Simulation summary

crystal	space group	system	theory	remark	result	expt.
Mg₄Pd₅Au(101) slab	#123	12.6 Å film	SG4	doubtful: it includes the strain energy of another functional's geometry	γ_surf 1.61 J/m2	-
ReFe₂Al₃	#10	-	PET-OMat-S (machine-learned potential)	-	volume 12.9 Å^3/atom	-
Sn₂GeSi(010) slab	#11	6.4 Å film, hydrogen-capped	vdW-DF2	-	E_vac − E_VBM 5.06 eV	-
Rh₄Cu₂Ag₃	#71	-	SOGGA	doubtful: it includes the strain energy of another functional's geometry	ΔE_f 0.26 eV/atom	-
SrRhO₆I	#149	-	DFT-PBEsol	-	directionally averaged hole effective mass (harmonic mean) 2.671 m_0; modulus of rigidity (Hill average) 45.86 GPa; VRH Young's modulus 119.6 GPa; elastic stiffness c11 216.4 GPa; elastic stiffness c12 111.5 GPa	-
NpOS	P4/nmm	neutral Np vacancy, 24-atom cell	DFT-PBEsol	-	total spin moment per cell 17 μ_B; largest on-site spin moment 2.296 μ_B	-
Ca₂RhPdN	#123	V_Pd⁰, 40-atom cell, from the pure elements	DFT (r2SCAN)	-	formation enthalpy 0.49 eV	-
Ca2H3Br	P-3m1	(10-10) surface, 10.0 Å film	BLYP	-	E_vac − E_VBM 3.09 eV	-
Ti₄Pd	#139	W_Ti (next to 1 Pd and 13 Ti), 1 in 20	DFT (r2SCAN)	-	cell length a 3.144 Å; c 16.52 Å; average distance from the dopant site to its 14 nearest neighbors 2.966 Å; relative change in volume per atom -0.845 %	-
Cd₃ZnHg₂O₆	#12	-	DFT (r2SCAN)	-	conduction-band effective mass 0.59 m_0	-
Mn4FeGe3	P-31m	neutral Fe-on-Ge antisite, 32-atom cell	HSE03	-	D(E) averaged from about 0.4 eV below to about 0.4 eV above E_F 0.330 states/eV per atom; near-E_F spin polarization -26.26 %; total spin moment per cell 69.56 μ_B; largest on-site spin moment 3.935 μ_B	-
Rb2CaCl2I2	I4/mmm	(100) surface, 8.0 Å film	hybrid DFT (HSE06)	-	E_vac − E_VBM 5.94 eV	-
Bi₂SSeI₂	-	Br_I (site 2 of 2) in a sheet, 1 in 12	HISS	-	calculated largest gap near E_F 2.436 eV; calculated gap between the highest occupied and lowest unoccupied levels 2.436 eV	-
B8 MgTe	-	Si_Te, 1 in 24	hybrid DFT (HSE06)	-	calculated largest gap near E_F 0.895 eV; calculated gap between the highest occupied and lowest unoccupied levels 0.895 eV; total spin moment per cell 2 μ_B; largest on-site spin moment 0.792 μ_B	undoped MgTe (F-43m): band gap = 3.6 eV
Ti₂Ga(001) slab	#63	4.5 Å film	hybrid DFT (HSE06)	-	D(E) averaged from about 0.2 eV below to about 0.2 eV above E_F 1.115 states/eV per atom	-
ScGe	#62	Scᵢ⁰, 32-atom cell	DFT (r2SCAN)	-	maximum host-atom displacement 0.412 Å	-
Ir₈SiO₁₅	#1	middle pair	DFT (r2SCAN)	-	D(E) averaged from about 0.4 eV below to about 0.4 eV above E_F 0.563 states/eV per atom	-
Be₂Hf(112̄0) slab	#191	15.1 Å film	DFT-PBEsol	-	electron work function 4.27 eV	-
HfAsO₄F	#12	N_O (site 1 of 3), 1 in 16	hybrid DFT (HSE06)	-	cell length a 8.801 Å; b-axis lattice constant 6.674 Å; c 6.475 Å; mean dopant–nearest-neighbour distance 1.714 Å; relative change in volume per atom 0.714 %	-
Rh₂AsSb(001) slab	#14	14.4 Å film	DFT (r2SCAN)	-	γ_surf 1.44 J/m2	-
TaIrSi	#62	Ag_Ta, 25% Ag	DFT (r2SCAN)	-	D(E) averaged from about 0.4 eV below to about 0.4 eV above E_F 0.490 states/eV per atom	-
Ti8Co2PdSb4	C2	Ta substituting for Ti, 1 in 16	vdW-DF3-opt2	-	D(E) averaged from about 0.4 eV below to about 0.4 eV above E_F 0.950 states/eV per atom	-
MgCu₆O₈	#225	Mg_Cu⁰, 30-atom cell, from the pure elements	hybrid DFT (HSE06)	doubtful: it includes the strain energy of another functional's geometry	formation enthalpy -3.57 eV	-
Rb2NaZrOF5	I4mm	(100) surface, 12.3 Å film	GAM	-	EA 1.74 eV	-